crystal & symmetry & theory & remark & cell volume per atom [Å³ per atom] & experiment \\
\hline
BiCl$_2$F & No. 123 & PET-MAD-S 1.6 (machine-learned potential) & - & 33.0 & - \\
ScGaAl2P4 & Pm & GFN1-xTB (tight binding) & - & 21.4 & - \\
ordered Al$_{0.25}$In$_{0.75}$N & No. 215 & PBEsol & - & 14.1 & - \\
MgN$_8$Si$_4$Zn$_3$ & No. 1 & PBE & - & 10.6 & - \\
SrCaSi4 & P2/c & r2SCAN & - & 21.7 & - \\
AgNO$_2$ & No. 44 & PET-OMAD-S+D3(BJ) (machine-learned potential) & - & 12.5 & volume 14.10 Å³/atom (diffraction) \\
B$_2$NP & No. 160 & LDA & - & 8.6 & - \\
HfSi$_8$Ti$_6$Zr & No. 65 & PET-OMat-S (machine-learned potential) & - & 15.5 & - \\
CoRuSi4 & P4/mmm & r2SCAN & - & 13.6 & - \\
AlB2-type B$_2$Hf & No. 191 & PBEsol & - & 9.7 & volume 9.90 Å³/atom (diffraction) \\
AuCuAl4 & Cmme & PBEsol & - & 15.9 & - \\
BaSrTi2O6 & R3m & r2SCAN & - & 12.5 & - \\
GaIn$_5$PSb$_5$ & No. 8 & SevenNet-l3i5 (machine-learned potential) & - & 33.6 & - \\
Pb$_6$S$_5$Se & No. 10 & PBE & - & 27.5 & - \\
FeLa$_2$O$_6$Sc & No. 148 & PBEsol & not the ground state; doubtful & 12.5 & - \\
L21 Co$_2$GaMn & - & SevenNet-0 (machine-learned potential) & - & 11.7 & - \\
N$_3$NaSi$_2$ & No. 36 & optB88-vdW & - & 10.9 & volume 10.59 Å³/atom (293 K, diffraction) \\
MgS$_3$Zn$_2$ & No. 8 & CHGNet 0.3.0 (machine-learned potential) & - & 21.2 & - \\
Co$_2$Fe$_5$ & No. 12 & PET-OMat-S (machine-learned potential) & - & 11.5 & - \\
rock-salt PbSe & Fm-3m & PET-MAD-S 1.6 (machine-learned potential) & - & 29.6 & volume 28.71 Å³/atom (diffraction) \\
ordered Sn$_{0.5}$Ge$_{0.5}$ & No. 186 & PBE & - & 30.0 & - \\
Ca4CTeI2 & C2/m & PBE & - & 30.1 & - \\
O$_3$SnZn & No. 155 & MACE-MPA-0 (machine-learned potential) & - & 11.8 & - \\
wurtzite SZn & No. 186 & LDA & - & 18.7 & volume 19.81 Å³/atom (diffraction) \\
ordered Hf$_{0.6}$Zr$_{0.4}$N & No. 71 & PET-OMAD-S (machine-learned potential) & - & 11.5 & - \\
ilmenite-type LiTaO3 & R-3 & PBEsol & - & 11.1 & LiTaO3 (R3c): volume 10.57 Å³/atom (293 K, diffraction) \\
GaSTeTl & No. 160 & PBEsol+D3(BJ)-ATM & - & 26.0 & - \\
Cu$_2$Pd$_5$ & No. 12 & MEAM (force field) & - & 13.7 & - \\
Al$_2$B$_3$GaN$_6$ & No. 8 & PET-OMat-S (machine-learned potential) & - & 8.5 & - \\
Ti2WMoSi4 & Pmm2 & r2SCAN & - & 14.6 & - \\
Au$_2$Fe$_3$Ni$_3$ & No. 10 & PET-OMat-S (machine-learned potential) & - & 13.1 & - \\
Ga2Al3As2P3 & Cm & LDA & - & 21.0 & - \\